Simulation summary

hafnium titanate (HfTiO4) (space group P2_1/m), (010) surface, thickness t = 7.3 Å | PBE+U (remark: doubtful: it includes the strain energy of another functional's geometry) | specific surface energy 0.53 J/m2
GeNiPd (space group P4/nmm), neutral Ni on the Ge site, 24-atom supercell | PBEsol | mean density of states in a window of roughly ±0.4 eV centred on EF 0.466 states/eV per atom | spin polarization around the Fermi energy -31.76 % | net spin magnetic moment per cell 1.579 μB | largest on-site spin moment 0.785 μB
F12Mg4NaRb3 (space group Im-3m) | SevenNet-0 (machine-learned potential) | Voigt–Reuss–Hill shear modulus 37.84 GPa | E_VRH 95.06 GPa | highest Γ-point phonon frequency of the simulation cell 418.6 cm^-1 | ΔE_mix vs. Pm-3m RbMgF3 and Pm-3m NaMgF3 2.128 meV atom⁻¹ | ν_VRH 0.256 | longitudinal sound speed in the polycrystalline material 5.602 km s⁻¹
CNNbTa (space group R3m), neutral O interstitial, 28-atom supercell, referenced to the pure elements | r2SCAN | ΔEf 0.50 eV
Cd2Cl6Zn (space group C2/m), 2D sheet, 2-layer | PBEsol+D3(BJ) | ionization potential (IP) 7.89 eV
Ge2SeTe (space group P3m1), In substituting for Ge (site 6 of 6), sublattice concentration 1/18 | r2SCAN | unit-cell parameter a 4.059 Å | unit-cell parameter c 21.81 Å | average nearest-neighbor distance at the 6-coordinate dopant site 3.040 Å | lattice volume change on a per-atom basis 0.892 %
AgLi2Sn (space group Fm-3m), (110) surface, thickness t = 4.5 Å | LDA | E_vac − EF 3.64 eV
CaO3Sr2 (space group P-3m1), neutral O vacancy (next to 6 Sr), 24-atom supercell under -2.4% (0001) biaxial strain ({111} of the parent cubic lattice) | PBE+D3(BJ) | theoretical widest gap in the density of states around EF 2.464 eV | theoretical HOMO-LUMO energy gap ΔEHL 0.269 eV
AuCu2AsS4 (space group P-42m) | PBE | mean density of states in a window of roughly ±0.4 eV centred on EF 0.481 states/eV per atom
cadmium monoantimonide (CdSb) (space group Pbca), (010) surface, thickness t = 8.3 Å | r2SCAN | ionization potential (IP) 4.67 eV
Cs4F5Rb (space group C2/m) | PBE (remark: doubtful) | orientationally averaged effective hole mass (harmonic average) 2.829 m_0
GeSe8SiSn2, 2D sheet | PBEsol+D3(BJ) | enthalpy of formation -0.17 eV atom⁻¹
aluminium nitride (AlN) (space group Fm-3m), (110) surface, thickness t = 4.3 Å | LDA | E_vac − EF 4.53 eV [experiment: AlN (P63mc): work function 4.7 eV]
Si2GeN4 (space group P21/m) | PET-MAD-S 1.6+D3(BJ) (machine-learned potential) | mean atomic volume 10.9 Å³ per atom
hafnium orthosilicate (HfSiO4) (space group F-43m) | PBE0 | theoretical widest gap in the density of states around EF 7.063 eV | theoretical HOMO-LUMO energy gap ΔEHL 7.063 eV [experiment: HfSiO4 (amorphous): band gap 6.0 eV]
rock-salt tin(II) selenide, (110) surface, thickness t = 8.4 Å | SCAN (remark: doubtful: it includes the strain energy of another functional's geometry) | specific surface energy 0.18 J/m2
PbSn2O3 (space group P21/m), sheet, 2 layers | PBE+D3(BJ) | theoretical Eg^dir 1.942 eV
AuCu3-type LuPd3 | PBEsol | unit-cell parameter a 4.018 Å [experiment: a = 4.029 Å (diffraction)]
low quartz (silicon dioxide), (0001) surface, thickness t = 12.7 Å | HSE06+D3(BJ) | theoretical band gap 5.55 eV [experiment: bulk SiO2 (quartz, P3121): band gap 9.0 eV (approximate)]
L12 In3Y | r2SCAN+rVV10 | mean density of states in a window of roughly ±0.2 eV centred on EF 0.454 states/eV per atom
S6Sn2Ti (space group C2/m) | LDA | mean atomic volume 20.3 Å³ per atom
Ge3Si7 (space group Cm), neutral F interstitial, 30-atom cell | PBE | max. displacement of host atoms 0.972 Å
MoSeTe (space group P-6m2), neutral Mo vacancy (next to 6 Te), 24-atom supercell, referenced to the pure elements | r2SCAN (remark: doubtful: it includes the strain energy of another functional's geometry) | ΔEf 3.00 eV
NiRuSi2 (space group Pmn2_1) | PET-OMat-S (machine-learned potential) | enthalpy of formation -0.55 eV atom⁻¹